formula; symmetry; case; lab value; method; remark; result
CdCN2; R-3m; -; -; HSE06+SOC; -; "theoretical widest gap near the Fermi level 3.728 eV; theoretical gap between filled and empty levels 3.728 eV"
ordered Cd0.6Zn0.4S0.4Se0.6; Cm, #8; I_Se (next to 1 Cd and 3 Zn), on 1 of 9 sublattice sites; -; HSE06; -; "theoretical widest gap near the Fermi level 1.451 eV; theoretical gap between filled and empty levels 0.000 eV"
ordered WS0.5Se0.5Te; P3m1, #156; V_S^{0}, 24-atom host supercell; -; TPSSh; doubtful; "theoretical widest gap near the Fermi level 0.378 eV; theoretical gap between filled and empty levels 0.378 eV"
AsCaMg2Sb; P3m1, #156; Mg_i^{0}, 45-atom host supercell; -; HSE06; -; "theoretical widest gap near the Fermi level 0.808 eV; theoretical gap between filled and empty levels 0.213 eV; net spin moment of the cell 0.000 μB; largest spin moment on one atom 0.000 μB"
HfMg4O8Sn; F-43m, #216; V_O^{0} (next to 1 Hf and 3 Mg), 28-atom host supercell; -; HSE06; -; "theoretical widest gap near the Fermi level 2.943 eV; theoretical gap between filled and empty levels 1.350 eV"
Cl2Mn2S; C2/m, #12; V_S^{0}, 30-atom host supercell; -; HSE06+SOC; -; "theoretical widest gap near the Fermi level 1.711 eV; theoretical gap between filled and empty levels 1.711 eV; net spin moment of the cell 0.037 μB; largest spin moment on one atom 4.515 μB; largest orbital moment on one atom, in size 0.001 μB"
tetragonal rutile O2Sn; -; P_O, doped with 3.12% phosphorus; undoped O2Sn (rutile, P42/mnm): band gap = 3.8 eV (powder, UV-vis-NIR diffuse reflectance); DD-r2SCANH; -; "theoretical widest gap near the Fermi level 2.745 eV; theoretical gap between filled and empty levels 2.745 eV; net spin moment of the cell 1 μB; largest spin moment on one atom 0.552 μB"
AsGa3In3P5; Pm, #6; -; -; HSE12s; -; "theoretical widest gap near the Fermi level 1.292 eV; theoretical gap between filled and empty levels 1.292 eV"
AsB3N2; R32, #155; -; -; LDA; -; "theoretical widest gap near the Fermi level 1.012 eV; theoretical gap between filled and empty levels 1.012 eV"
AgBr3Mn; C2/m, #12; Mn_Ag^{0}, 30-atom host supercell; -; MS0; -; "theoretical widest gap near the Fermi level 1.847 eV; theoretical gap between filled and empty levels 0.070 eV"
Ag2VAsO6; P-1; P substituting for As, 1 in 4; -; HSE06; -; "theoretical widest gap near the Fermi level 2.961 eV; theoretical gap between filled and empty levels 2.961 eV"
AgCdCuGeSe4; I-4, #82; -; -; HSE06; -; "theoretical widest gap near the Fermi level 0.793 eV; theoretical gap between filled and empty levels 0.793 eV"
Al3BP2As2; Pmm2; S substituting for P (next to 4 Al), 1 in 18; -; PBEsol; -; "theoretical widest gap near the Fermi level 0.575 eV; theoretical gap between filled and empty levels 0.000 eV"
In2Ge2O7; Fd-3m; Mn substituting for Ge, 1 in 8; undoped In2Ge2O7 (C2/m): band gap = 4.43 eV; PBEsol; -; "theoretical widest gap near the Fermi level 1.163 eV; theoretical gap between filled and empty levels 1.163 eV"
InGa3TeSe3; P3m1; -; -; DD-RSH-CAM; -; "theoretical widest gap near the Fermi level 1.441 eV; theoretical gap between filled and empty levels 1.441 eV"
MgCu2SiS4; Pmn21; -; band gap = 3.2 eV (orthorhombic); HSE06; -; "theoretical widest gap near the Fermi level 3.057 eV; theoretical gap between filled and empty levels 3.057 eV"
CdO4S; Cmcm, #63; F_O (2-fold site), on 1 of 24 sublattice sites; -; PBEsol; -; "theoretical widest gap near the Fermi level 2.721 eV; theoretical gap between filled and empty levels 0.000 eV"
HgK2P2Rb2; R-3m, #166; S_P, on 1 of 8 sublattice sites; -; r²SCAN; -; "theoretical widest gap near the Fermi level 0.925 eV; theoretical gap between filled and empty levels 0.000 eV"
AuBr3Rb4; Cmmm, #65; Br_i^{0}, 32-atom host supercell; -; RS-DDH; doubtful; theoretical widest gap near the Fermi level 2.582 eV
Cs5CuSb2; R-3m; -; -; HSEsol; -; "theoretical widest gap near the Fermi level 1.330 eV; theoretical gap between filled and empty levels 1.330 eV"
Ca4SSb2; I-42d, #122; V_Sb^{0}, 28-atom host supercell; -; BLYP; -; "theoretical widest gap near the Fermi level 0.667 eV; theoretical gap between filled and empty levels 0.000 eV"
CsRbS2; Imm2; Se substituting for S, 4.17% Se; -; M08-SO; doubtful: the step to a band edge, which was taken from another method's bands, may not hold here; "theoretical widest gap near the Fermi level 3.934 eV; theoretical gap between filled and empty levels 3.934 eV"
Ga2SiTe; I-42d; -; -; LDA; -; "theoretical widest gap near the Fermi level 0.706 eV; theoretical gap between filled and empty levels 0.706 eV"
FSeY; P4/nmm, #129; V_Y^{0}, 24-atom host supercell; -; DD-RSH-CAM; doubtful; "theoretical widest gap near the Fermi level 2.034 eV; net spin moment of the cell 0.500 μB; largest spin moment on one atom 0.102 μB"
SeO2; P212121; S substituting for Se, 1 in 8; -; DD-r2SCANH; -; "theoretical widest gap near the Fermi level 5.676 eV; theoretical gap between filled and empty levels 5.676 eV"
stannite-type Cu2HgSnTe4; -; -; -; HISS; -; "theoretical widest gap near the Fermi level 0.814 eV; theoretical gap between filled and empty levels 0.814 eV"
KThCuS3; Cmcm; neutral Cu vacancy, 36-atom cell; undoped KThCuS3 (Cmcm): optical gap = 2.95 eV (at an unstated temperature, by optical spectroscopy); DSH; doubtful: a hybrid seldom loses a moment, so this one has probably kept a false state from its start; "theoretical widest gap near the Fermi level 3.374 eV; theoretical gap between filled and empty levels 0.000 eV; net spin moment of the cell 0.000 μB; largest spin moment on one atom 0.001 μB"
KNaGdTaO5; P4/nmm; Cl substituting for O (6-fold site), 1 in 20; -; vdW-DF2; -; "theoretical widest gap near the Fermi level 2.145 eV; theoretical gap between filled and empty levels 0.206 eV"
B2O6PtSr; R-3, #148; -; -; LC-ωPBE; -; "theoretical widest gap near the Fermi level 9.859 eV; theoretical gap between filled and empty levels 9.859 eV"
BaHfNaNbO6; F-43m, #216; Ta_Nb, on 1 of 4 sublattice sites; -; r²SCAN; -; "theoretical widest gap near the Fermi level 2.971 eV; theoretical gap between filled and empty levels 2.971 eV"
As6Ga11P4Sb2Si; Cm, #8; -; -; HSE06; -; "theoretical widest gap near the Fermi level 0.521 eV; theoretical gap between filled and empty levels 0.000 eV"
La3LuO6; R-3; neutral O vacancy (site 1 of 2), 40-atom cell; -; HSE06; -; "theoretical widest gap near the Fermi level 3.692 eV; theoretical gap between filled and empty levels 1.617 eV"